Computed values

Q: What does r2SCAN give for trigonal Pd2Ga2Al (space group No. 164)?
A: The volume is 16 Å^3/atom.

Q: What does r2SCAN give for trigonal In4Al2PSb5 (space group No. 156) ((0001) biaxial strain, ε = -1.5%)?
A: The volume is 31 Å^3/atom.

Task: estimate the AM05 result for Pb2ZrTaO6 (space group R3m).
Answer: volume 14 Å^3/atom

Task: estimate the PBEsol result for hexagonal CsAcSe2 (space group No. 194).
Answer: volume 37 Å^3/atom

Experiment gives Zn2SiO4 (R-3) a volume of 12.52 Å³/atom (diffraction).
Q: What does r2SCAN give for orthorhombic zinc orthosilicate (space group No. 65)?
A: The volume is 10 Å^3/atom.

Task: estimate the MS1 result for tetragonal BeSiP2 (space group No. 122).
Answer: volume 17 Å^3/atom

Task: estimate the PET-OMat-S (machine-learned potential) result for monoclinic CdHgZnSe3 (space group No. 8).
Answer: volume 28 Å^3/atom

Measurements on NbZn2 (P63/mmc) find a volume of 15.02 Å³/atom (diffraction).
Task: estimate the AM05+SOC result for hexagonal NbZn2 (space group No. 191).
Answer: volume 15 Å^3/atom